Calculated properties

With LC-ωPBE, we obtain for ordered Sn₀.₁₂₅Ge₀.₁₂₅Si₀.₇₅ (Pm, monoclinic) (shear strain of +2.25% between the [100] and [001] directions) a calculated Eg of 4.7 eV.
With vdW-DF, we obtain for Cs₂SnHgBr₆ (R3̄, rhombohedral) (+3.6% equibiaxial strain in (0001)) a calculated Eg of 0.8 eV.
Calculations on HfSnO (P3m1, trigonal) with HSE06 hybrid DFT yield a calculated Eg of 0.0 eV.
Calculations on TiTa₃C₂P₂ (P3m1, trigonal) with optPBE-vdW yield a calculated Eg of 0.0 eV.
With HSE06 hybrid DFT, we obtain for In₆WO₁₂ (R3̄, rhombohedral) (-3.6% strain along the [0001] axis, no transverse cell relaxation) a calculated Eg of 4.0 eV.
Calculations on WTiMo₂Te₈ (Pmm2, orthorhombic) (under 2 GPa) with LAK yield a calculated Eg of 0.0 eV.
With r2SCAN meta-GGA, we obtain for CaCdSe₂ (R3̄m, rhombohedral) a calculated Eg of 2.2 eV.
With DD-RSH-CAM, we obtain for ZrIrBi (F4̄3m, cubic) (same cell size and shape as ZrIrSb) a calculated Eg of 1.4 eV.
Calculations on Fr₂AsIBr₄ (I4mm, tetragonal) with HSE06 hybrid DFT yield a calculated Eg of 3.3 eV.
Calculations on ordered In₀.₅Ga₁.₅PBi (Pm, monoclinic) with GGA-PBEsol yield a calculated Eg of 0.0 eV.
Calculations on ScZr₄ (I4/m, tetragonal) with TM yield a calculated Eg of 0.0 eV.
Calculations on chalcopyrite lithium gallium selenide with HSE06 hybrid DFT yield a calculated Eg of 3.2 eV. Experiment gives it a band gap of 3.3 eV (powder, diffuse reflectance).
With r2SCAN+rVV10, we obtain for β-Si3N4 (P63/m) a calculated Eg of 5.0 eV. Experiment gives Si3N4 (amorphous) a band gap of 5.0 eV (stoichiometric).
With revTPSS, we obtain for CaB₂C₂ (Pnnm, orthorhombic) a calculated Eg of 0.0 eV.
With TASK, we obtain for ordered LiCl₀.₇₅Br₀.₂₅ (Pm3̄m, cubic) (+1.2% equibiaxial strain in (001)) a calculated Eg of 9.0 eV.
Calculations on MnCo (Pmma) (+1% biaxial strain in the (001) plane, other dimensions held) with HSE06 hybrid DFT yield a calculated Eg of 0.0 eV.